DFT (PBEsol) gives TaCoW2 (F-43m, no. 216) (+3% isotropic strain within the (001) plane) (remark: not the ground state) a ρ_calc of 16.41 g/cm^3, an average nearest-neighbour interatomic distance of 2.715 angstrom, a shortest bond length from W to its first coordination sphere of 2.715 angstrom, a longest W–X distance (X = first-shell neighbor) of 2.715 angstrom and a strain perpendicular to the (001) plane of -3.085 %. In the lab, HgSO4 (Pmn21) at ambient pressure shows a volume of 12.65 Å³/atom (diffraction). PET-MAD-S 1.6+D3(BJ) (machine-learned potential) predicts that HgSO4 (F-43m, no. 216) (at 4 gigapascals) has an atomic volume of 23.3 Å^3/atom. r2SCAN meta-GGA predicts that WMo3Se5Te3 (P3m1, no. 156) (remark: doubtful: it includes the strain energy of another functional's geometry) has an E_form of -0.49 eV/atom. DFT (PBEsol) gives YScAlN3 (P3m1, no. 156) (remark: without LO-TO splitting) an ω_max(Γ) of 660 cm^-1. GLLB-SC predicts that In3GaSe4 (P3m1, no. 156) (under biaxial strain of +1% in the (0001) plane, other dimensions fixed) has a computed Eg^dir of 0.683 eV. Experimentally, TaAl (phase not stated) has a band gap of 0 eV (metallic, no gap). DFT-LDA gives TaAl (Pm-3m, no. 221) a computed band gap of 0.00 eV. PET-MAD-S 1.6 (machine-learned potential) gives ZnHfP2 (R3m, no. 160) (at 1 gigapascals) (remark: without LO-TO splitting) an ω_max(Γ) of 369 cm^-1. DFT (PBE) predicts that BiRu2AlO6 (R3, no. 146) has an electronic DOS in a window of about ±0.2 eV centered on the Fermi energy of 0.920 states/eV per atom.